SevenNet-l3i5 (machine-learned potential) gives Na3CoO3 (I-43m) (-0.75% uniaxial strain along [001]) a mean atomic volume of 15.7 Å3/atom. Experiment gives unstrained Na3CoO3 (P-1) a volume of 13.78 Å³/atom (diffraction).
mBJ gives ordered Sn0.75Ge0.25O (C2/m) (uniaxially strained by +3% along [001]) an effective mass of electrons of 0.35 mₑ.
PBE+D3(BJ) predicts that ordered Ge0.5Si0.5S2 (P-4m2) has a mean atomic volume of 21.3 Å3/atom.
HSE06@PBE predicts that a sheet of TlGaSSe has a calculated band gap of 1.35 eV.
PBE predicts that a two-dimensional structure of GaSbSe3 has an average nearest-neighbor distance of 2.701 Å, a z_max − z_min of the atomic positions of 6.467 Å, an a of 3.912 Å and an average of the 6 shortest interatomic distances from the Ga site of 2.699 Å.
LDA predicts that delta-VN has an elastic stiffness constant C44 of 132.3 GPa, a ν_H of 0.287, an aggregate compressional wave velocity V_P of 9.692 km s⁻¹, a v_t (polycrystal) of 5.299 km s⁻¹ and a θ_D from elastic constants of 867.5 K. In experiments on VN (Fm-3m), the Debye temperature is 420 K (B1, calorimetric, computed per mole of metal atoms only, low-temperature specific heat). In experiments on VN (Fm-3m), the Poisson's ratio is 0.256 (film, VRH average of measured elastic constants). In experiments on VN (cubic, Fm-3m), the C44 is 132 GPa (epitaxial single-crystal film on MgO(001), 2.6 um thick, SAW velocity directional variation).
optB86b-vdW gives ThV2H2 (P6/mmm) (lattice parameters set to ThCu2H2 values) a DOS within ~0.2 eV of E_F of 0.980 states/eV per atom.
PBEsol predicts that MgZnGa4O8 (F-43m) has a mean atomic volume of 10.4 Å3/atom.
PBE predicts that ordered NiSi0.5Ge0.5 (Pmc2_1) (uniaxially strained by -1.5% along [010]) has a DOS within ~0.2 eV of E_F of 0.289 states/eV per atom, a strain energy per atom of 1.104 meV/atom and a uniaxial tensile stress (negative in compression) of -1.833 GPa.
PBEsol predicts that TiFe3O6 (R3) has a total magnetic moment per atom of 1.00 μB per atom.
r2SCAN predicts that ordered TaSi0.5Ge0.5 (Pmmm) has a mean atomic volume of 16.2 Å3/atom.
LDA gives Sr2HgH6 (I4/mmm) a mean atomic volume of 12.1 Å3/atom.
PBE0@PBE gives a two-dimensional structure of Bi3SbSe6 (+2% in-plane uniaxial strain perpendicular to the shortest lattice vector) a calculated min. direct gap of 2.059 eV.
MACE-MPA-0 (machine-learned potential) predicts that Ba2HgO3 (C2/c) has an enthalpy of formation of -1.91 eV per atom.
PBEsol predicts that NbW (Cmmm) (uniaxially strained by +0.75% along [010]) has a DOS within ~0.2 eV of E_F of 0.613 states/eV per atom, a mean Fermi velocity ⟨v_F⟩ of 7.630 10⁵ m/s, a strain energy per atom of 0.516 meV/atom and a uniaxial tensile stress (negative in compression) of 1.429 GPa.
PET-OMAD-S (machine-learned potential) predicts that a two-dimensional structure of MoReTe4 (uniaxial Δa/a_0 = +1.6%, with a the shortest lattice vector) has a strain energy per atom of 1.820 meV/atom and a 2D uniaxial stress σ (positive in tension) of 1.112 N/m.
revPBE+D3(BJ) gives Ag2Cu2TeO6 (C2/m) a total magnetic moment per atom of 0.00 μB per atom.
r2SCAN gives ScMnAl2O6 (Pc) a largest atomic spin magnetic moment of 3.760 μB.
PBEsol predicts that Mo3IrCuAl3 (P3m1) has an enthalpy of formation of -0.09 eV per atom.
PET-OMAD-S (machine-learned potential) gives GaAlNAs (P3m1) (remark: without LO-TO splitting) a highest optical phonon frequency at Γ of 508 cm-1.
PBE predicts that Zn2SnGeO6 (R3) (biaxial ε_∥ = +1%, (0001) plane) has a relative change in the (0001) interplanar spacing of -0.820 %.
PET-OMat-S (machine-learned potential) gives GeTaCSn (P3m1) an enthalpy of formation of 0.51 eV per atom.
HSE06 gives Y2BiSbO7 (Imma) a calculated band gap of 3.87 eV.
PET-MAD-S 1.6 (machine-learned potential) predicts that Pd8PI (P-4) (uniaxially strained by +1% along [110]) has a mean atomic volume of 16.4 Å3/atom.
PBE gives CuSn3 (P63/mmc) (remark: doubtful: it includes the strain energy of another functional's geometry) an enthalpy of formation of 0.19 eV per atom.
PBEsol gives Ga2S2Se (Imm2) (biaxial ε_∥ = +2.4%, (100) plane) a calculated band gap of 0.49 eV.
EAM (force field) gives AlCu (R-3m) (uniaxially strained by +1.5% along [0001]) a strain energy per atom of 1.828 meV/atom and a uniaxial tensile stress (negative in compression) of 2.991 GPa.
PBE predicts that ScNbO4 (P-4m2) (at 10 gigapascals) has a change in cell volume of -5.279 %.
rev-vdW-DF2 gives VTiSSe3 (P3m1) a mean atomic volume of 19.9 Å3/atom.
PBEsol predicts that GeSiN2O (P2_1) (+2% axial strain along [010] at fixed cross-section) has an average nearest-neighbor distance of 1.711 Å and a shortest bond length from O to its first coordination sphere of 1.644 Å.
GFN1-xTB (tight binding) predicts that In2Al5As5Sb2 (R3m) (remark: without LO-TO splitting) has a highest optical phonon frequency at Γ of 352 cm-1.
PBE predicts that Ga4AlNAs4 (R3m) has an enthalpy of formation of -0.25 eV per atom.